Computed values

Ba-doped polar orthorhombic Hf0.5Zr0.5O2 (Pca2₁) with Ba on 6.25% of cation sites and charge-compensating vacancies on 3.12% of O sites ((111)-oriented film at -2% biaxial strain, single Hf15Zr15Ba2O62 special quasirandom structure) was studied in DFT-PBEsol (remark: not checked against measurements), where its lattice constant a equals 5.248 Å, its lattice constant b equals 5.001 Å and its lattice constant c equals 5.085 Å. RP-phase Sr3Ti2O7 with 2 Zr_Ti per 2 f.u. (lowest arrangement found, stress-free, space group P21, the ideal Ruddlesden-Popper cell's axes a ≤ b) was studied in DFT (LDA) (remark: not checked against measurements), where its lattice constant a equals 3.971 Å, its lattice constant b equals 3.971 Å, its lattice constant c equals 20.228 Å, its volume per formula unit equals 159.44 Å³, its mean bond angle at the anions that join octahedra equals 166.0 degrees and its largest deviation of a cell angle from 90° equals 0.7 degrees. Within r2SCAN+rVV10, AlN in the NaCl (B1) structure containing 12.5% boron and 12.5% yttrium on the metal sites (fully relaxed, single Al36B6Y6N48 SQS) (remark: not checked against measurements) is found to have a lattice constant a of 4.218 Å. layered hexagonal AlN alloyed with Zn and Si (8.33% and 8.33% of the cation sublattice, respectively), flat layers imposed (wz (0001) in-plane lattice, ε∥ = -1%, 1 SQS, Al40Zn4Si4N48) was studied in DFT (LDA) (remark: not checked against measurements), where its lattice constant a equals 3.053 Å and its lattice constant c equals 4.485 Å. Within DFT-PBEsol, Lu-doped polar orthorhombic ZrO2 (Pca2₁) with Lu on 18.8% of cation sites and charge-compensating vacancies on 4.69% of O sites (fully relaxed, single Zr26Lu6O61 SQS) (remark: not checked against measurements; the polar phase is strongly distorted) is found to have a lattice constant a of 5.215 Å, a lattice constant b of 5.106 Å and a lattice constant c of 5.122 Å. anatase TiO2:Al,Sb (2 Al and 2 Sb at Ti sites, 8-formula-unit cell) (energetically most favorable arrangement found, stress-free (C2/m), referred to the ideal anatase cell with a ≤ b) was studied in DFT (LDA) (remark: not checked against measurements), where its lattice constant a equals 3.720 Å, its lattice constant b equals 3.766 Å, its lattice constant c equals 9.583 Å, its volume per formula unit equals 33.57 Å³ and its largest deviation of a cell angle from 90° equals 0.2 degrees. Hf-doped layered hexagonal AlN with charge-compensating cation vacancies (Hf on 12.5%, vacancies on 4.17% of cation sites), layers held flat (fully relaxed, single Al40Hf6N48 SQS) was studied in DFT-r2SCAN (remark: not checked against measurements), where its lattice constant a equals 3.349 Å and its lattice constant c equals 4.245 Å. Within DFT (LDA), wurtzite GaN with 8.33% Zn and 8.33% Hf on the cation sublattice ((0001)-oriented film at 0% biaxial strain, single Ga40Zn4Hf4N48 special quasirandom structure) (remark: not checked against measurements) is found to have a lattice constant a of 3.193 Å and a lattice constant c of 5.154 Å. Within DFT-r2SCAN, CrB-type CaSi is found to have a lattice constant a of 4.5438 Å, a lattice constant b of 10.6964 Å and a lattice constant c of 3.9006 Å. When it is measured, a = 4.59, b = 10.795, c = 3.91 Å (diffraction, on the paper's own axes). chromium-doped wurtzite AlN (50% of cation sites) (fully relaxed, single Al24Cr24N48 SQS) was studied in DFT-r2SCAN (remark: not checked against measurements; an electronic state is unsure), where its lattice constant a equals 3.247 Å and its lattice constant c equals 4.706 Å. Within RPBE, D022 HfGa3 (I4/mmm) is found to have a lattice constant a of 3.9375 Å and a lattice constant c of 9.1746 Å. In the lab, it shows a = 3.881, c = 9.033 Å (D022). a rutile TiO2 supercell (8 formula units) containing 2 interstitial H plus 1 Be substituting for Ti (lowest-energy configuration in the search, zero-stress geometry, symmetry P1, a ≤ b along the parent rutile axes) was studied in r2SCAN+rVV10 (remark: not checked against measurements; the rutile cell is partly reconstructed), where its lattice constant a equals 4.580 Å, its lattice constant b equals 4.703 Å, its lattice constant c equals 2.931 Å, its volume per formula unit equals 31.56 Å³ and its largest deviation of a cell angle from 90° equals 0.6 degrees. sphalerite-type Al0.75Sc0.25N with Hf occupying 12.5% of the cation sublattice and compensating vacancies occupying 4.17% of it (fully relaxed, single Al28Sc12Hf6N48 SQS) was studied in DFT (LDA) (remark: not checked against measurements), where its lattice constant a equals 4.541 Å. Within r2SCAN+rVV10, perovskite CdZrO3 (stress-free, space group R3c, pseudocubic axes a ≤ b ≤ c) is found to have a lattice constant a of 4.012 Å, a lattice constant b of 4.012 Å, a lattice constant c of 4.012 Å and a volume per formula unit of 64.43 Å³. Within DFT-HSE06, wurtzite ZnO with 4.17% Na and 4.17% Al on the cation sublattice (fully relaxed, single Zn44Na2Al2O48 SQS) (remark: not checked against measurements) is found to have a lattice constant a of 3.253 Å and a lattice constant c of 5.224 Å. Within DFT (LDA), AlN in the flat-layer P6_3/mmc-type hexagonal structure (planarity imposed), 8.33% of cation sites occupied by In (wz (0001) in-plane lattice, ε∥ = +1%, 1 SQS, Al44In4N48) (remark: not checked against measurements) is found to have a lattice constant a of 3.152 Å and a lattice constant c of 4.421 Å. yttrium-doped wurtzite GaN (33.3% of cation sites) ((0001)-oriented film at +2% biaxial strain, single Ga32Y16N48 special quasirandom structure) was studied in DFT-PBEsol (remark: not checked against measurements), where its lattice constant a equals 3.465 Å and its lattice constant c equals 5.177 Å. Within r2SCAN+rVV10, wurtzite Al0.67Sc0.33N with Ca on 2.08% of the cation sites and Si on 2.08% of the cation sites (stress-free, one quasi-random Al30Sc16SiCaN48 cell) (remark: not checked against measurements) is found to have a lattice constant a of 3.271 Å and a lattice constant c of 5.007 Å. Within RPBE, damiaoite (PtIn2) is found to have a lattice constant a of 6.538 Å. As measured, it has a = 6.36 Å (CaF2 type). Within DFT-PBEsol, cubic (B1) Al0.67Sc0.33N with 4.17% cation-site Ti and 4.17% anion-site C substitution (fully relaxed, single Al30Sc16Ti2C2N46 SQS) (remark: not checked against measurements) is found to have a lattice constant a of 4.226 Å. Within r2SCAN+rVV10, wurtzite AlN with 8.33% Li and 16.7% Ti on the cation sublattice (fully relaxed, single Al36Ti8Li4N48 SQS) (remark: not checked against measurements) is found to have a lattice constant a of 3.157 Å and a lattice constant c of 4.959 Å. Within DFT-PBEsol, Ruddlesden-Popper Sr3Ti2O7 (stress-free, space group I4/mmm, the ideal Ruddlesden-Popper cell's axes a ≤ b) is found to have a lattice constant a of 3.886 Å, a lattice constant b of 3.886 Å, a lattice constant c of 20.222 Å and a volume per formula unit of 152.72 Å³. wurtzite GaN with 8.33% Li and 16.7% Si on the cation sublattice (fully relaxed, single Ga36Si8Li4N48 SQS) was studied in DFT (LDA) (remark: not checked against measurements), where its lattice constant a equals 3.113 Å and its lattice constant c equals 5.073 Å. Within DFT-PBEsol, PdBi (P63/mmc) is found to have a lattice constant a of 4.260 Å and a lattice constant c of 5.626 Å. Measurements on it find a = 4.23, c = 5.69 Å (sobolevskite). rutile TiO2 ((100) film at -1% biaxial strain, space group Pnnm, the ideal rutile cell's axes) was studied in r2SCAN+rVV10 (remark: not checked against measurements), where its lattice constant a equals 4.642 Å, its lattice constant b equals 4.538 Å, its lattice constant c equals 2.921 Å and its volume per formula unit equals 30.77 Å³. Within DFT-PBEsol, Al0.67Sc0.33N in the flat-layer P6_3/mmc-type hexagonal structure (planarity imposed), 8.33% of cation sites occupied by Ga (wz (0001) in-plane lattice, ε∥ = -1%, 1 SQS, Al28Sc16Ga4N48) (remark: not checked against measurements) is found to have a lattice constant a of 3.238 Å and a lattice constant c of 4.551 Å. Within DFT-r2SCAN, La-doped polar orthorhombic ZrO2 (Pca2₁) with La on 12.5% of cation sites and charge-compensating vacancies on 3.12% of O sites ((111)-oriented film at 0% biaxial strain, single Zr28La4O62 special quasirandom structure) (remark: not checked against measurements; the polar phase is strongly distorted) is found to have a lattice constant a of 5.292 Å, a lattice constant b of 5.154 Å and a lattice constant c of 5.213 Å. polar orthorhombic (Pca21) Hf0.5Zr0.5O2 with La on 12.5% of the cation sites and compensating vacancies on 3.12% of the O sites ((001) film at 0% biaxial strain, one quasi-random Hf14Zr14La4O62 cell) was studied in DFT-r2SCAN (remark: not checked against measurements), where its lattice constant a equals 5.308 Å, its lattice constant b equals 5.125 Å and its lattice constant c equals 5.173 Å. cubic zinc-blende Ga0.75Sc0.25N with 2.08% of the cations substituted by In (fully relaxed, single Ga35Sc12InN48 SQS) was studied in DFT (LDA) (remark: not checked against measurements), where its lattice constant a equals 4.554 Å. Within DFT-PBEsol, the noncentrosymmetric orthorhombic Pca2₁ polymorph of Hf0.5Zr0.5O2 ((111)-oriented film at -2% biaxial strain, single Hf16Zr16O64 special quasirandom structure) (remark: not checked against measurements) is found to have a lattice constant a of 5.194 Å, a lattice constant b of 5.001 Å and a lattice constant c of 5.025 Å. Within DFT (LDA), neodymium-doped AlN, rocksalt phase, doping level 8.33% of cation sites (fully relaxed, single Al44Nd4N48 SQS) (remark: not checked against measurements) is found to have a lattice constant a of 4.155 Å. GaN in the flat-layer P6_3/mmc-type hexagonal structure (planarity imposed), 16.7% of cation sites occupied by Y (wz (0001) in-plane lattice, ε∥ = -3%, 1 SQS, Ga40Y8N48) was studied in r2SCAN+rVV10 (remark: not checked against measurements), where its lattice constant a equals 3.186 Å and its lattice constant c equals 5.775 Å.